Calculated properties

According to Stillinger-Weber (force field), sphalerite-type CdTe (-0.8% uniaxial strain along [001]) (remark: without LO-TO splitting) has an ω_max(Γ) of 171 1/cm. As measured, unstrained CdTe (F-43m) has a highest zone-centre phonon of 141 cm⁻¹ (Raman scattering).